Q: What does PET-OMAD-S+D3(BJ) (machine-learned potential) give for Pb₂HfZrS₆ (Pmc2₁, No. 26)?
A: The bulk modulus is 41 GPa.

Q: What does GFN1-xTB (tight binding) give for a substitutional C impurity in BC8 germanium (1 in 32)?
A: The density of states within about 0.4 eV of the Fermi level is 0.219 states/eV per atom.

Task: estimate the PBEsol result for Cd₄Se₃Te (Pmm2, No. 25).
Answer: lattice constant a 4.370 Å, lattice constant b 8.740 Å, lattice constant c 6.153 Å, density 5.753 g/cm³, mean distance to the nearest neighbour 2.651 Å and mean distance from Se to its 4 nearest neighbours 2.640 Å

Task: estimate the PET-MAD-S 1.6 (machine-learned potential) result for Ti₄NbRuC₃N₃ (Pm, No. 6).
Answer: volume 10.1 Å³ per atom

Q: What does PBE+D3 give for a sheet of Ga2SeS (P3m1) (4 layers) (remark: doubtful)?
A: The electron affinity is 4.24 eV.

Q: What does PBE give for a freestanding sheet of Sn₄Se₃S₅ (remark: doubtful)?
A: The electron affinity is 5.27 eV.

Q: What does PBE give for the (010) surface plane of WMoSi₄ (Cmmm, No. 65) (7.9 Å film)?
A: The mean distance to the nearest neighbour is 2.541 Å, the distance between the film's outermost nuclei is 6.346 Å and the shortest distance between two atoms is 2.524 Å.

Q: What does r2SCAN give for the (110) surface plane of TiMg (Pm3̄m, No. 221) (11.8 Å film)?
A: The work function is 4.10 eV.

Q: What does PBE give for Ni₂GeSi (Pmc2₁, No. 26) (remark: without LO-TO splitting)?
A: The highest zone-center phonon is 366 cm⁻¹.

Q: What does r²SCAN+rVV10 give for neutral C at an interstitial site in cubic Laves phase SrRh₂ (24-atom cell, Sr-rich) (remark: doubtful: it includes the strain energy of another functional's geometry)?
A: The formation energy is -0.68 eV.

Task: estimate the SevenNet-l3i5 (machine-learned potential) result for the (001) surface plane of InGaBi₂ (P4₂/nmc, No. 137) (4.9 Å film).
Answer: surface energy 0.10 J/m²

Task: estimate the PBE+U result for KNa2CoF6 (Fm-3m) (remark: doubtful).
Answer: density of states within about 0.4 eV of the Fermi level 0.383 states/eV per atom and spin polarisation near the Fermi level -100 %

Q: What does SCAN give for Sb substituting for Te in rock-salt PbTe (Fm-3m) (1 in 16) (remark: doubtful: it includes the strain energy of another functional's geometry)?
A: The substitution energy is 1.26 eV.

Q: What does PBEsol give for a thin (101)-oriented layer of CaCo₂As₂ (about 11 Å thick (on the ordered crystal's own axes))?
A: The density of states within about 0.2 eV of the Fermi level is 0.700 states/eV per atom, the spin polarisation near the Fermi level is 6.92 % and the largest spin moment on one atom is 0.168 μB.

Task: estimate the PBE+D3(BJ) result for TaMoS2Se2 (P3m1).
Answer: lattice constant a 3.291 Å and lattice constant c 12.36 Å

Task: estimate the PET-OMAD-S (machine-learned potential) result for Al₃P₂As (Pmn2₁, No. 31).
Answer: bulk modulus 78 GPa

Q: What does optB88-vdW give for a neutral vacancy on the Cu sublattice in Ti₂W₂Cu (Cm, No. 8) (25-atom cell, from the pure elements) (remark: doubtful: it includes the strain energy of another functional's geometry)?
A: The formation energy is 1.46 eV.

Experiment gives CuI (P63mc) a volume of 28.51 Å³/atom (diffraction).
Q: What does PET-MAD-S 1.6+D3(BJ) (machine-learned potential) give for wurtzite copper monoiodide?
A: The volume is 26.6 Å³ per atom.

Measurements on HgS (F-43m) find a C11 of 81.3 GPa (cubic), a C12 of 62.2 GPa (cubic) and a C44 of 26.4 GPa (β, 300 K).
Task: estimate the PBEsol+D3(BJ) result for beta-mercury(II) sulfide (F4̄3m, No. 216).
Answer: shear modulus (Hill average) 14.06 GPa, Young's modulus (Hill average) 39.39 GPa, elastic constant C11 75.35 GPa, elastic constant C12 61.15 GPa, elastic constant C44 22.17 GPa and Poisson's ratio (Hill average) 0.400

Task: estimate the PBE result for CuAu-ordered InGaP₂.
Answer: volume 23.5 Å³ per atom

Q: What does optB88-vdW give for substitutional Ge on the Sb site (next to 2 Ga and 2 In) in InGa₂AlSb₄ (Pmm2, No. 25) (1 in 16) (remark: doubtful: it includes the strain energy of another functional's geometry)?
A: The substitution energy is 0.49 eV.

Q: What does PBE give for a neutral vacancy on the O sublattice (site 2 of 4) in W₂ReO₉ (Cmmm, No. 65) (24-atom cell, from the pure elements)?
A: The formation energy is 4.13 eV.

Q: What does PBEsol give for substitutional Ir on the Ru site (site 1 of 2) in beta-ruthenium tetraphosphide (P1̄, No. 2) (1 in 6)?
A: The lattice constant a is 4.723 Å, the lattice constant b is 7.088 Å, the lattice constant c is 7.528 Å, the mean distance from the doped site to its 6 nearest neighbours is 2.378 Å and the change in volume per atom is 0.336 %.

Q: What does LDA give for TiMo (Cmmm, No. 65)?
A: The density of states within about 0.2 eV of the Fermi level is 1.091 states/eV per atom and the mean Fermi velocity is 4.829 10⁵ m/s.